We ran r2SCAN+rVV10 on Ba2GeI6 (P31m) and found that its total magnetic moment per atom is 0.00 Bohr magnetons per atom.
When KPdTlAs2 (Cmcm) is calculated with r2SCAN+rVV10, the total magnetic moment per atom is 0.00 Bohr magnetons per atom.
We ran DFT (PBEsol) on BaCd2Pb2 (I4/mmm) and found that its total magnetic moment per atom is 0.00 Bohr magnetons per atom.
When Cs2MgGeCl6 (Fm-3m) is calculated with r2SCAN+rVV10, the total magnetic moment per atom is 0.00 Bohr magnetons per atom.
When Br3Cl (Pma2) is calculated with r2SCAN+D4, the total magnetic moment per atom is 0.00 Bohr magnetons per atom.
We ran DFT (r2SCAN) on AuCu3-type YSn3 and found that its total magnetic moment per atom is 0.00 Bohr magnetons per atom.
We ran DFT (r2SCAN) on CaScFeH6 (F-43m) and found that its total magnetic moment per atom is 0.11 Bohr magnetons per atom.
We ran DFT (r2SCAN) on CaPtSi (I41md) and found that its total magnetic moment per atom is 0.00 Bohr magnetons per atom.
When LiSbSi2O6 (C2/c) is calculated with r2SCAN+rVV10, the total magnetic moment per atom is 0.00 Bohr magnetons per atom.
We ran DFT (r2SCAN) on Sr2GeO4 (Pna2_1) and found that its total magnetic moment per atom is 0.00 Bohr magnetons per atom.
When LiBO2 (P2_1/c) is calculated with DFT (r2SCAN), the total magnetic moment per atom is 0.00 Bohr magnetons per atom.
We ran r2SCAN+D4 on ZnMoTeO6 (P21212) and found that its total magnetic moment per atom is 0.00 Bohr magnetons per atom.
When PtPo2 (P-3m1) is calculated with r2SCAN+rVV10, the total magnetic moment per atom is 0.00 Bohr magnetons per atom.
We ran DFT (r2SCAN) on SrAlSi3 (I4mm) and found that its total magnetic moment per atom is 0.00 Bohr magnetons per atom.
We ran DFT (r2SCAN) on Be2PI (Pna2_1) and found that its total magnetic moment per atom is 0.00 Bohr magnetons per atom.
We ran DFT (r2SCAN) on LuNiBC (P4/nmm) and found that its total magnetic moment per atom is 0.00 Bohr magnetons per atom.
We ran DFT (r2SCAN) on YMg2S3 (C2/m) and found that its total magnetic moment per atom is 0.00 Bohr magnetons per atom.
We ran r2SCAN+rVV10 on Mg2Zn2TeSe3 (Amm2) and found that its total magnetic moment per atom is 0.00 Bohr magnetons per atom.
When LiPt (Pm-3m) is calculated with DFT (r2SCAN), the total magnetic moment per atom is 0.00 Bohr magnetons per atom.
We ran DFT (r2SCAN) on cubic TiS2 (Fd-3m) and found that its total magnetic moment per atom is 0.00 Bohr magnetons per atom.
When Li2PbSnTe3 (Pnma) is calculated with r2SCAN+rVV10, the total magnetic moment per atom is 0.00 Bohr magnetons per atom.
We ran optB86b-vdW on Hg3HfTe2F6 (P-3m1) and found that its total magnetic moment per atom is 0.00 Bohr magnetons per atom.
When KPt4P2 (Cmmm) is calculated with DFT (r2SCAN), the total magnetic moment per atom is 0.00 Bohr magnetons per atom.
We ran r2SCAN+U on rhombohedral La2CoMnO6 and found that its total magnetic moment per atom is 0.60 Bohr magnetons per atom. In experiments on La2CoMnO6 (P21/c), the saturation moment per atom is 0.568 μB (powder, 5 K, vibrating-sample magnetometry at 5 T).
When β′-AgZn (Pm-3m) is calculated with DFT (r2SCAN), the total magnetic moment per atom is 0.00 Bohr magnetons per atom.
We ran optB86b-vdW on PtTeSe (P3m1) and found that its total magnetic moment per atom is 0.00 Bohr magnetons per atom.
We ran DFT (r2SCAN) on PbLaOF3 (R3m) and found that its total magnetic moment per atom is 0.00 Bohr magnetons per atom.
When KTi2Ni3Sb3 (P3m1) is calculated with DFT (r2SCAN), the total magnetic moment per atom is 0.00 Bohr magnetons per atom.
We ran r2SCAN+rVV10 on TlCu3Se2 (C2/m) and found that its total magnetic moment per atom is 0.00 Bohr magnetons per atom.
When MgThN2 (P3m1) is calculated with r2SCAN+rVV10, the total magnetic moment per atom is 0.00 Bohr magnetons per atom.
When Sr3Cu2(CN2)N2 (C2) is calculated with DFT (r2SCAN), the total magnetic moment per atom is 0.00 Bohr magnetons per atom.
When PbBI5 (P4/n) is calculated with r2SCAN+rVV10, the total magnetic moment per atom is 0.00 Bohr magnetons per atom.